First-principles data

- SnGeSi₂O₈ [#1]: DFT (PBEsol) mean atomic volume 16.5 Å³ per atom
- Bi5SbTe9 [Cm]: rev-vdW-DF2 mean atomic volume 34.7 Å³ per atom
- cadmium telluride [#62]: Stillinger-Weber (force field) mean atomic volume 40.7 Å³ per atom [measured: CdTe (F-43m): volume = 34.01 Å³/atom (diffraction)]
- Zr₂Sn [#62]: DFT (r2SCAN) mean atomic volume 22.3 Å³ per atom